First-principles data

SrMg2Bi2 (P-3m1) / r²SCAN / volume per atom: 32.2 Å^3/atom
cubic ZrO2 (Fm-3m) / HSE06@PBE / theoretical band gap: 5.37 eV; vs experiment: band gap = 5.8 eV (cubic fluorite, indirect)
KCu2PBr (I4mm), under 2 GPa / GGA-PBE (remark: doubtful) / cell length c: 14.57 Å
Pb2SnTiO6 (Pmm2), +4.5% [100]/[001] shear strain / GGA-PBE (remark: doubtful) / m_h* (harmonic average over directions): 0.693 m₀
beta-InSe (P63/mmc), -4.5% biaxial strain in the (0001) plane / r²SCAN+D3(BJ)-ATM / softest optical mode frequency at q = 0 (negative if unstable): 15.07 1/cm
ThSbS (P4/nmm) / AM05 / formation enthalpy: -1.35 eV per atom
KBe2BO3F2 (R32) / GW (G0W0@PBE) / theoretical band gap: 9.27 eV; vs experiment: optical gap = 8.45 eV (UV absorption edge)
ordered Ba0.5Sr0.5HfO3 (Pmm2), ε_[001] = +1.2%, uniaxial / PET-OMAD-S (machine-learned potential) / volume per atom: 14.1 Å^3/atom